First-principles data

Ca2Au3Zn5 [P-4m2] / r²SCAN / density of states at the Fermi energy including spin-orbit interaction 0.38 per eV per atom
YIrGa3 [P21/m] / r²SCAN / width of the energy range where the principal components of Re ε differ in sign 0.00 eV / mean interband ε″ (800–2500 nm) 34
Mo2Sb2O11 [R-3m] / r²SCAN+rVV10 / cell volume per atom 15 Å³/atom
lithium ytterbium antimonide Li3YbSb2 [P-3m1] / r²SCAN / density of states at the Fermi energy 0.73 per eV per atom
lithium thallium neptunium iodide LiTlNpI6 [P-31c] / r²SCAN+U / cell volume per atom 44 Å³/atom
C14H16O2 [P21] / r²SCAN+rVV10 / minimum C–H interatomic distance 1.08 Å / minimum C–O interatomic distance 1.22 Å / nearest-neighbour C–C distance 1.39 Å
BiMg$_2$O$_4$ [Fd-3m, #227] / r²SCAN / elastic constant C$_{11}$ 172 GPa / elastic constant C$_{12}$ 115 GPa / elastic constant C$_{44}$ 58.4 GPa
Nb$_6$FeCo [Pm-3, #200] / r²SCAN / occupation n_4d per Nb atom 4.3 / DOS-weighted average of E − E$_F$ over occupied Nb 4d states -2.09 eV / occupation n_3d per Co atom 7.7 / DOS-weighted average of E − E$_F$ over occupied Co 3d states -2.25 eV / occupation n_3d per Fe atom 6.6 / DOS-weighted average of E − E$_F$ over occupied Fe 3d states -2.51 eV
Hf$_2$TiPd$_4$As$_4$ [Pm, #6] / r²SCAN / elastic constant C$_{11}$ 182 GPa / elastic constant C$_{12}$ 108 GPa / elastic constant C$_{13}$ 91.4 GPa / elastic constant C$_{22}$ 198 GPa / elastic constant C$_{23}$ 113 GPa / elastic constant C$_{33}$ 248 GPa
Mg$_2$IrAl$_3$ [P6$_3$/mmc, #194] / r²SCAN / nearest-neighbour Al–Al distance 2.58 Å / minimum Ir–Al interatomic distance 2.58 Å / minimum Mg–Al interatomic distance 3.00 Å
Rb$_3$Nd$_2$PmS$_6$ [C2/m, #12] / r²SCAN+rVV10 / effective mass of electrons 0.56 m_e
CaInGa$_4$ [P6/mmm, #191] / r²SCAN / mean Bader basin volume V$_{Bader}$ of Ca 14.4 Å3 / mean Bader basin volume V$_{Bader}$ of In 21.5 Å3 / mean Bader basin volume V$_{Bader}$ of Ga 21.9 Å3
La$_4$SiAsS$_2$ [P2/m, #10] / r²SCAN+rVV10 / interband contribution to ε$_2$ at 0.5 eV 1.6 / interband contribution to ε$_2$ at 0.75 eV 1.8 / interband contribution to ε$_2$ at 1 eV 4.3 / interband contribution to ε$_2$ at 1.25 eV 7.4 / interband contribution to ε$_2$ at 1.5 eV 7.6 / interband contribution to ε$_2$ at 2 eV 5.7
TiPt$_2$ [Cmcm, #63] / r²SCAN / interband contribution to ε$_2$ at 0.5 eV 53 / interband contribution to ε$_2$ at 0.75 eV 42 / interband contribution to ε$_2$ at 1 eV 23 / interband contribution to ε$_2$ at 1.25 eV 22 / interband contribution to ε$_2$ at 1.5 eV 22 / interband contribution to ε$_2$ at 2 eV 21
MoSe$_4$Br [P-1, #2] / r²SCAN+rVV10 / EFG tensor eigenvalue V$_{zz}$ for Mo 2.40 ×10²¹ V/m² / quadrupole asymmetry parameter for molybdenum 0.83 / absolute value of the nuclear quadrupole coupling constant of molybdenum 1.28 MHz / highest NQR transition frequency for Mo 0.347 MHz / EFG tensor eigenvalue V$_{zz}$ for Br 28.7 ×10²¹ V/m² / quadrupole asymmetry parameter for bromine 0.33
Ce$_2$O$_2$(CN$_2$) [P6$_3$/mmc, #194] / r²SCAN shifted to the HSE06 gap / real part of the refractive index at 589 nm with the electric field perpendicular to c 1.93 / refractive index for 589 nm light polarised parallel to the c-axis 2.16
Mn$_3$Co [I4/mmm, #139] / r²SCAN / free-carrier plasma frequency 2.95 eV / Fermi velocity v$_F$ (rms) 3.20 ×10⁵ m/s / product of resistivity and mean free path 19.2 ×10⁻¹⁶ Ω m² / minimum plasma frequency 2.05 eV / largest principal plasma frequency 3.31 eV / product of resistivity and electron mean free path along the most favourable axis 15.5 ×10⁻¹⁶ Ω m²
Ca$_3$Pd$_2$As$_3$ [Cmcm, #63] / r²SCAN / nearest-neighbour As–As distance 2.46 Å / minimum Pd–As interatomic distance 2.48 Å / minimum Ca–Pd interatomic distance 3.02 Å / minimum Ca–As interatomic distance 3.03 Å
Mn$_2$CoAl [P4mm, #99] / r²SCAN / magnetic moment per atom 0.4 Bohr magnetons per atom [experiment: Mn2CoAl (F-43m): saturation moment per atom = 0.5 μB (polycrystal, 5 K, SQUID magnetometry)]
La$_2$Ti$_3$O$_9$ [P-1, #2] / HSE06 / calculated electronic band gap 4.2 eV
Ta$_3$Rh$_4$Cu [Pmma, #51] / r²SCAN / free-carrier plasma frequency 3.23 eV / Fermi velocity v$_F$ (rms) 3.17 ×10⁵ m/s / product of resistivity and mean free path 16.2 ×10⁻¹⁶ Ω m² / minimum plasma frequency 3.08 eV / largest principal plasma frequency 3.35 eV / product of resistivity and electron mean free path along the most favourable axis 15.0 ×10⁻¹⁶ Ω m²
Sr3Nb2VO9 [P-3m1] / r²SCAN+U shifted to the HSE06 gap / real part of the refractive index at 589 nm with the electric field perpendicular to c 1.65 / refractive index for 589 nm light polarised parallel to the c-axis 0.87
MgPd$_5$ [C2/m, #12] / r²SCAN / unscreened Drude plasma frequency ħω_p 4.75 eV / minimum unscreened ħω_p over polarizations 4.19 eV / −Re(ε)/Im(ε) at a wavelength of 633 nm 0.55 / total solar absorptance of an opaque surface 32 % / light transmittance τ$_v$ of a 10 nm layer 26 % / width of the energy range where the principal components of Re ε differ in sign 0.00 eV
ScZnGe [Pnma, #62] / r²SCAN / mean Bader basin volume V$_{Bader}$ of Sc 12.0 Å3 / mean Bader basin volume V$_{Bader}$ of Zn 16.1 Å3 / mean Bader basin volume V$_{Bader}$ of Ge 23.8 Å3